Calculated properties

Task: estimate the SCAN result for CaMgMo2N6 in No. 1 (-2% isotropic strain within the (010) plane).
Answer: mh* (harmonic average over directions) 1.234 m_e

Task: estimate the r2SCAN+D3(BJ) result for C5FeO5 in No. 15 (under 1 GPa) (remark: doubtful: two programs disagree under rVV10).
Answer: me* 3.62 m_e

Q: What does r2SCAN+D3(BJ) give for PtNO2F6 in No. 65 (uniaxial strain ε = +1.6% along [010])?
A: The cell volume per atom is 12.5 Å³/atom.

Q: What does r²SCAN give for In5Ga2P5As2 in No. 44?
A: The computed E_gap is 0.76 eV.

Q: What does r²SCAN give for Ge7Si in Cm (+1.5% uniaxial strain along [100])?
A: The total energy per atom referenced to zero strain is 2.341 meV atom⁻¹ and the axial stress under uniaxial loading (tensile positive) is 2.416 GPa.

Q: What does r²SCAN give for In4Bi in No. 164 (sheared by +2.4% between the [0001] and [11-20] axes)?
A: The density of states N(E) averaged over approximately EF ± 0.2 eV is 0.406 states/eV per atom, the total energy per atom referenced to zero strain is 0.565 meV atom⁻¹ and the shearing stress is 0.249 GPa.

Task: estimate the GGA-PBEsol result for SrAl2ZrO6 in No. 155 (constrained to the BaAl2ZrO6 lattice) (remark: doubtful).
Answer: mh* (harmonic average over directions) 1.939 m_e

Task: estimate the r²SCAN result for Pb4Zn2S3Se3 in No. 12.
Answer: unit-cell parameter a 21.32 angstrom, b lattice parameter 3.957 angstrom, c-axis lattice parameter 7.488 angstrom, ρ 7.177 g cm⁻³, avg. NN distance rNN 2.743 angstrom and β angle of the conventional unit cell 108.8 °

Task: estimate the HSE06 result for Si5Ge6C in No. 6 (under 3 GPa).
Answer: computed E_gap 0.00 eV

Q: What does MACE-MPA-0 (machine-learned potential) give for TaMnRh6 in No. 123?
A: The E_form is -0.37 eV atom⁻¹.

In the lab, CaTe2O5 (P21/c) shows a volume of 16.87 Å³/atom (293 K, diffraction).
Task: estimate the GGA-PBEsol result for CaTe2O5 in No. 15.
Answer: cell volume per atom 16.3 Å³/atom

Q: What does PBEsol+DMFT give for CoAlGe in No. 129?
A: The largest persistent d-electron local moment in the paramagnet is 0.249 μB, the largest instantaneous d-shell moment m_inst is 1.351 μB and the effective mass enhancement is 1.426.

Task: estimate the mTASK result for In3Al2PSb4 in No. 5 (+1.5% isotropic strain within the (001) plane).
Answer: computed E_gap 1.39 eV

Task: estimate the r²SCAN result for Cd7STe6 in No. 119.
Answer: me* 0.09 m_e

Q: What does LDA give for KBa2O6Br in Fm-3m?
A: The arithmetic mean of the Voigt and Reuss shear moduli is 49.64 GPa, the VRH Young's modulus is 127.3 GPa, the elastic stiffness c11 is 209.1 GPa, the elastic stiffness c12 is 41.68 GPa and the elastic stiffness c44 is 34.50 GPa.

Q: What does HSE12s give for Hf4Fe3Ir in P4/mmm?
A: The density of states N(E) averaged over approximately EF ± 0.2 eV is 0.670 states/eV per atom and the largest on-site spin moment is 3.396 μB.